With r²SCAN, we obtain for SnSi3 (P-6m2) (remark: without LO-TO splitting) a highest zone-center phonon frequency of 467 cm-1.
Calculations on ordered Ge0.5Sn0.5 (#51) with PET-OMAD-S (machine-learned potential) (remark: without LO-TO splitting) yield a highest zone-center phonon frequency of 233 cm-1.
With SevenNet-0+D3(BJ) (machine-learned potential), we obtain for SrMgSb (#139) (under 2 GPa) (remark: without LO-TO splitting) a highest zone-center phonon frequency of 192 cm-1.
With HSE06, we obtain for D022 Pd3In (under 7.5 GPa) (remark: without LO-TO splitting) a highest zone-center phonon frequency of 222 cm-1.
Calculations on CaPtN (P42/mmc) (+1.5% biaxial strain in the (110) plane) with GGA-PBEsol (remark: without LO-TO splitting) yield a highest zone-center phonon frequency of 895 cm-1.
With HSE06, we obtain for ottemannite (tin sesquisulfide) (+1% [010] uniaxial strain) (remark: without LO-TO splitting) a highest zone-center phonon frequency of 326 cm-1.
With LDA, we obtain for stannite-type Cu2ZnSiTe4 (remark: without LO-TO splitting) a highest zone-center phonon frequency of 353 cm-1.
With r2SCAN+D3(BJ)-ATM, we obtain for LaCuO2 (#194) (remark: without LO-TO splitting) a highest zone-center phonon frequency of 715 cm-1. Measurements on LaCuO2 (3-layer polytype, R-3m) find a highest zone-centre phonon of 652 cm⁻¹ (powder, Raman).
Calculations on Pb2CdSn3Se6 (#12) (constrained to the Pb2CdSn3S6 lattice) with PET-MAD-S 1.6 (machine-learned potential) (remark: without LO-TO splitting) yield a highest zone-center phonon frequency of 162 cm-1.
With GGA-PBEsol, we obtain for AgAuCuSbSe4 (#16) (constrained to the AgAuCuSbTe4 lattice) (remark: without LO-TO splitting) a highest zone-center phonon frequency of 168 cm-1.
With vdW-DF-cx, we obtain for SnPbGe4 (#44) (remark: without LO-TO splitting) a highest zone-center phonon frequency of 264 cm-1.
Calculations on Zr2VMo2 (R-3m) (on the lattice of Ti2VMo2) with HSE06 (remark: without LO-TO splitting) yield a highest zone-center phonon frequency of 293 cm-1.